DFT results

1. tetragonal Ir$_2$Ni$_4$MoW [No. 123]: r2SCAN meta-GGA density 14.73 g/cm³, cohesive energy 5.89 eV/atom, states at Fermi level 0.81 per eV per atom
2. monoclinic CuAgO$_2$ [No. 12]: DFT (PBE) volume 13.5 Å³ per atom [lab value: CuAgO2 (R-3m): volume = 12.39 Å³/atom (diffraction)]
3. monoclinic Co$_2$RbO$_3$ [No. 9]: r²SCAN+U+rVV10 density 4.89 g/cm³
4. C40 TaSi2 [P6422]: r2SCAN meta-GGA energy of formation -0.46 eV per atom [lab value: formation enthalpy = -119 kJ/mol, or -0.411 eV/atom (298 K)]
5. Ba3GaS4Cl [Pnma]: r²SCAN+rVV10 density 4.34 g/cm³, energy above competing phases -32 meV/atom, cohesive energy 4.79 eV/atom
6. rhombohedral CrAlO$_3$ [No. 161]: r²SCAN+U net moment 0.60 μB per atom
7. orthorhombic MnW$_4$B$_5$ [No. 63]: r2SCAN meta-GGA volume 10.0 Å³ per atom
8. monoclinic AuAgS [No. 4]: r2SCAN meta-GGA net moment 0.00 μB per atom
9. orthorhombic CrCsBr$_2$Cl [No. 20]: r²SCAN+rVV10 largest atomic moment 3.46 μB, magnetisation 0.00 T, lead of parallel spins over the best other order -13 meV per magnetic atom
10. triclinic Sr$_7$Cs$_{34}$S$_{24}$ [No. 1]: r2SCAN meta-GGA energy of formation -1.46 eV per atom
11. RbI2Cl [P213]: r²SCAN+rVV10 net moment 0.00 μB per atom
12. tetragonal BiOI [P4/nmm]: DD-r²SCANH with spin-orbit coupling excess of the least direct gap over the band gap by DD-r2SCANH 0.08 eV
13. rhombohedral BiAg$_3$Se$_3$ [No. 161]: r²SCAN+rVV10 net moment 0.00 μB per atom
14. CaZr2N2 [R-3m]: r2SCAN meta-GGA density 5.29 g/cm³, cohesive energy 5.97 eV/atom, states at Fermi level 0.448 per eV per atom
15. KAuTe4 [P2/c]: r²SCAN+rVV10 net moment 0.00 μB per atom
16. monoclinic ThCu$_2$Sr$_2$Se$_5$ [No. 12]: r²SCAN+rVV10 density 6.26 g/cm³, energy above competing phases 7 meV/atom, cohesive energy 4.82 eV/atom
17. Nb2RuB2H [P4/mbm]: r2SCAN meta-GGA bulk modulus 283 GPa
18. hexagonal Al$_3$CuNi$_2$Sc$_3$ [No. 189]: r2SCAN meta-GGA shear modulus 38 GPa, Young's modulus 102 GPa
19. monoclinic In$_2$S$_3$ [No. 12]: r2SCAN meta-GGA net moment 0.00 μB per atom
20. tetragonal Mn$_5$Ni$_4$F$_{18}$ [No. 136]: r²SCAN+U energy of formation -2.66 eV per atom
21. monoclinic Ca$_2$BaBr$_6$ [No. 15]: r²SCAN+rVV10 density 3.80 g/cm³, cohesive energy 4.08 eV/atom
22. monoclinic OsFe$_3$Li$_2$O$_8$ [No. 9]: r²SCAN+U net moment 0.00 μB per atom
23. monoclinic CrFeO$_3$ [No. 12]: r2SCAN meta-GGA density 4.85 g/cm³, energy above competing phases 23 meV/atom, cohesive energy 5.37 eV/atom [lab value: CrFeO3 (R-3c): density = 5 g/cm³]
24. monoclinic Fe$_2$TiSc$_3$Si$_4$ [No. 8]: r2SCAN meta-GGA density 4.27 g/cm³, energy above competing phases 59 meV/atom, cohesive energy 5.15 eV/atom, states at Fermi level 0.44 per eV per atom